## BN, two-dimensional crystal, ε = +2.4% along the shortest lattice translation, zero transverse strain
PBE results
elastic strain energy: 13.49 meV per atom
in-plane uniaxial stress (+ tensile, − compressive): 6.512 N/m

## Hf2ZrTiO8 [Amm2]
PBE results
remark: doubtful: it includes the strain energy of another functional's geometry
formation enthalpy: -3.3 eV/atom

## HfSi3C4 [P3m1]
GFN1-xTB (tight binding) results
elastic tensor component C33: 319.5 GPa
elastic tensor component C44: 6.94 GPa

## Cd7HgS8 [Cm], under biaxial strain of -1% in the (010) plane
PBEsol results
a-axis lattice constant: 13.33 angstrom
cell parameter along the b axis: 8.363 angstrom
lattice constant c: 7.088 angstrom
volumetric mass density: 5.228 g cm⁻³
⟨d_NN⟩: 2.518 angstrom
shortest Hg–neighbor distance in the first coordination shell: 2.539 angstrom

## Co2B [I4/mcm], under biaxial strain of +2% in the (001) plane
LDA results
a-axis lattice constant: 4.967 angstrom
lattice constant c: 4.027 angstrom
volumetric mass density: 8.602 g cm⁻³
⟨d_NN⟩: 2.080 angstrom
shortest Co–neighbor distance in the first coordination shell: 2.114 angstrom
longest Co bond length in the first coordination shell: 2.629 angstrom
experiment: unstrained Co2B (I4/mcm): density = 8.048 g/cm³ (X-ray); unstrained Co2B (tetragonal CuAl2-type, I4/mcm): a = 5.02, c = 4.22 Å

## W4Se5Te3 [P3m1]
PBE+D3(BJ) results
a-axis lattice constant: 3.360 angstrom
lattice constant c: 26.30 angstrom
volumetric mass density: 9.771 g cm⁻³
⟨d_NN⟩: 2.588 angstrom
shortest W–neighbor distance in the first coordination shell: 2.543 angstrom
longest W bond length in the first coordination shell: 2.713 angstrom

## SrZrO3 [R3m]
PBEsol results
cell volume per atom: 14 Å³/atom
experiment: SrZrO3 (Pnma): volume = 13.79 Å³/atom (diffraction)

## Zr6AlSb [C2/m], +2% biaxial strain in the (001) plane, other dimensions held
PBE results
density of states within about 0.2 eV of the Fermi energy: 1.094 states/eV per atom

## Sn3Se2Te [P-3m1]
PBEsol results
lowest zone-centre optic mode frequency (negative when imaginary): 35.90 cm⁻¹

## Sn2GeSiO8 [Pm], ε_biax = +1.5% in the (001) plane, all other strains zero
LDA results
harmonic mean of the directional hole effective masses: 1.528 m_0

## cubic RbGeI3, in the unit cell of CsGeI3
r2SCAN results
⟨d_NN⟩: 3.227 angstrom
Rb-site bond length averaged over the 12 nearest neighbours: 4.215 angstrom

## Au2BiScO4 [P-3m1], in the unit cell of Au2BiGaO4
mBJ results
computed E_g: 1.4 eV

## Pb2HfTiO6 [I4mm]
PBE results
remark: doubtful: it includes the strain energy of another functional's geometry
formation enthalpy: -2.5 eV/atom

## CoPd3B2 [Fmm2]
optB86b-vdW results
total magnetic moment per atom: 0.2 μ_B/atom

## Sc6InN7 [R-3m], under biaxial strain of +1% in the (0001) plane
PBEsol results
computed E_g: 0.2 eV

## Si5Sn [R32]
PET-MAD-S 1.6 (machine-learned potential) results
cell volume per atom: 18 Å³/atom

## Rb2SiF6 [Fm-3m], uniaxial strain ε = -0.5% along [111]
PBEsol results
elastic strain energy: 0.039 meV per atom
uniaxial tensile stress (negative in compression): -0.085 GPa

## Cd2ZnTe3 [P3m1], -3.6% biaxial strain in the (0001) plane, other dimensions held
LDA results
computed E_g: 0.4 eV

## MgSiO3 [Imm2], initial space group Cm
PBEsol results
volumetric mass density: 3.852 g cm⁻³
⟨d_NN⟩: 1.815 angstrom
a-axis lattice constant: 2.803 angstrom
cell parameter along the b axis: 10.56 angstrom
lattice constant c: 5.845 angstrom
min. NN distance for Mg: 1.992 angstrom
experiment: MgSiO3 (phase not stated): density = 3.192 g/cm³ (298 K, monoclinic crystals)

## LuIn2GaO6 [P-6m2], in the unit cell of ScIn2GaO6
PBE results
bulk modulus K: 187 GPa

## ZB InP
RPBE results
cell volume per atom: 27 Å³/atom
experiment: volume = 25.41 Å³/atom (diffraction)

## ZrTaTi2Si4 [Pmmm]
BLYP results
density of states within about 0.2 eV of the Fermi energy: 0.566 states/eV per atom

## Sn2SSe, two-dimensional crystal, +1.2% uniaxial strain along the shortest lattice vector
rev-vdW-DF2 results
elastic strain energy: 0.638 meV per atom
in-plane uniaxial stress (+ tensile, − compressive): 0.406 N/m

## PdNi3Ge4 [Pm], uniaxial strain ε = +3% along [010]
SevenNet-0 (machine-learned potential) results
cell volume per atom: 14 Å³/atom